First-principles data

1. HoCrO₄ [I4₁/amd]: HSE06 volume 13 Å³/atom; vs expt.: volume 13.21 Å³/atom (diffraction)
2. LuMn₆Ge₆ [P6/mmm]: r2SCAN volume 14 Å³/atom; vs expt.: volume 14.75 Å³/atom (diffraction)